Computed values

According to r²SCAN, neutral V$_{O}$ (next to 1 Ge and 2 Sn) in ordered Sn$_{0.5}$Ge$_{0.5}$O$_{2}$ in Pnc2 (24-atom supercell, elemental reference states) has an E$_{form}$ of 4.26 eV.
At the optB88-vdW level, the intermetallic NaBi(110) surface in P4/mmm (film 7.3 angstroms in thickness) shows a work function of 4.08 eV.
At the GGA-PBEsol level, the (10$\bar{1}$0) surface of scandium aluminum nitride (Sc$_{2}$AlN$_{3}$) in P$\bar{3}$m1 (film 13.4 angstroms in thickness) (remark: doubtful: it includes the strain energy of another functional's geometry) shows a specific surface energy of 3.15 J m-2.
At the GGA-PBE level, neutral V$_{Nb}$ in CN$_{2}$Nb$_{2}$Ta in Immm (calculated in a cell of 30 atoms) (remark: doubtful: the cells may differ in a second way, such as a distortion that only some of them made, so their differences needn't come from the stated change) shows an average DOS within approximately ±0.4 eV of the Fermi level of 0.374 states/eV per atom.
At the SevenNet-0 (machine-learned potential) level, neutral V$_{Mg}$ (site 1 of 2) in ordered Mg$_{0.75}$Zn$_{0.25}$O in R$\bar{3}$m (32-atom supercell, elemental reference states) shows an E$_{form}$ of 7.24 eV.
At the MACE-MPA-0 (machine-learned potential) level, the (100) surface of Cr3B4 in Immm (4.4 Å film) shows a specific surface energy of 3.50 J m-2.
According to PBE+D3(BJ), copper iodide (CuI) in P3m1 has an effective mass of electrons of 0.21 m_e. When CuI (F-43m) is measured, the electron mass is 0.3 m_e (quoted handbook value).
According to HSE06@PBE, the rutile GeO$_{2}$(101) surface in P4$_{2}$/mnm (film 7.3 angstroms in thickness) has a calculated lowest direct band-gap energy E$_{dir}$ of 4.057 eV. In the lab, bulk GeO2 (rutile, P42/mnm) shows a band gap of 4.68 eV.